First-principles data

We ran HSE06 on Heusler MnCo2Si (Fm-3m) (+1% biaxial strain in the (001) plane) and found that its volume is 11.1 Å³/atom. When unstrained MnCo2Si (Fm-3m) is measured, the volume is 11.09 Å³/atom (diffraction).
We ran HSEsol+SOC on ilmenite-type CaSnO₃ and found that its calculated band gap is 4.92 eV. Measurements on it find a band gap of 4.4 eV (powder, optical absorption).
We ran r2SCAN on Zn₄CuGaAs (P4/mmm, #123) and found that its volume is 15.8 Å³/atom.
When MnCoGa (I4mm, #107) is calculated with HSE12s, the calculated band gap is 0.00 eV.
We ran HSE06 on Mg₃Sc₄Ta (P4/mmm, #123) and found that its density of states within about 0.2 eV of the Fermi level is 0.626 states/eV per atom.
We ran PBEsol on TaNbGe (Fmmm, #69) (-1% uniaxial strain along [001]) and found that its lowest optical phonon at the zone centre (negative if imaginary) is 82.88 cm⁻¹.
We ran r2SCAN on Mo₂RuCu (P4mm, #99) and found that its density of states within about 0.2 eV of the Fermi level is 0.945 states/eV per atom, its mean Fermi velocity is 2.698 10⁵ m/s, its Drude plasma energy (mean over directions) is 4.142 eV, its Drude plasma energy (in the basal plane) is 4.103 eV, its Drude plasma energy (along c) is 4.219 eV and its resistivity times mean free path, ρλ (mean over directions) is 9.914 10⁻¹⁶ Ω m².
When CaRh₂GaSi (I4mm, #107) (at 5 GPa) is calculated with r²SCAN+SOC, the calculated band gap is 0.00 eV.